1. cubic calcium titanate, started as Pm-3m: SevenNet-l3i5 (machine-learned potential) heat of formation -3.08 eV atom⁻¹ [measured: CaTiO3 (Pnma): formation enthalpy = -1660.6 kJ/mol, or -3.4422 eV/atom (298 K)]
2. CoCu2 (I4/mmm): vdW-DF-cx volume per atom 11.2 Å³/atom
3. In5GaP6 (P31m): PET-OMat-S (machine-learned potential) (remark: without LO-TO splitting) ω_max(Γ) 333 cm⁻¹
4. Ta2O5 (Pbam): HSE06@PBE theoretical E_gap 4.77 eV [measured: Ta2O5 (Amm2): band gap = 4.0 eV (powder, diffuse reflectance)]
5. manganese phosphorus trisulfide (No. 12): optB88-vdW (remark: not the ground state) theoretical E_gap 0.00 eV [measured: band gap = 3.0 eV]
6. AlB2-type ThNi2, on the lattice of ThCu2: DFT-LDA net spin moment 0.00 μB per atom
7. ordered Ge0.375Si0.625 (No. 6): Tersoff (force field) volume per atom 21.0 Å³/atom
8. In2GaNAs2 (No. 44), +2.4% biaxial strain in the (010) plane, other dimensions held: PET-OMat-S (machine-learned potential) strain energy 11.01 meV atom⁻¹, average in-plane stress (σxx + σyy)/2 (tensile > 0) 3.100 GPa
9. K2Ni3SnF12 (R-3m): PBE+U volume per atom 16.3 Å³/atom
10. Ge5Si3 (P3m1), at 2 GPa: PBE0 theoretical E_gap 1.55 eV
11. HfSnS4, sheet: optB88-vdW CBM depth below vacuum 6.60 eV
12. In3GaTeSe3 (P3m1): PBE+D3(BJ) a 4.029 Å, lattice parameter c 33.46 Å, ρ 5.499 g/cm3, nearest-neighbor distance averaged over all atoms 2.652 Å, shortest bond length from Te to its first coordination sphere 2.791 Å, d_max from Te to its first coordination shell 2.793 Å
13. ordered AlAs0.5Sb0.5 (No. 160), -1.5% biaxial strain in the (0001) plane: PBE+D3(BJ) volume per atom 25.4 Å³/atom
14. ordered Ba0.5Ca0.5TiO3 (No. 123), -0.5% uniaxial strain along [110]: PET-OMAD-S (machine-learned potential) strain energy 0.250 meV atom⁻¹, uniaxial stress (+ tensile, − compressive) -1.369 GPa
15. CoPdCuIn (No. 216), at 4 GPa: r2SCAN+rVV10 electronic DOS g(EF) 0.635 states/eV per atom, mean Fermi speed 5.028 10⁵ m/s, spin polarisation of the electronic states near the Fermi level -55.56 %, highest spin moment of any atom 1.949 Bohr magnetons
16. Ga2AlAs3 (No. 115), +4.5% biaxial strain in the (110) plane: DFT (PBEsol) a 4.029 Å, lattice parameter c 17.80 Å, ρ 4.513 g/cm3, nearest-neighbor distance averaged over all atoms 2.501 Å, shortest bond length from Al to its first coordination sphere 2.498 Å, d_max from Al to its first coordination shell 2.499 Å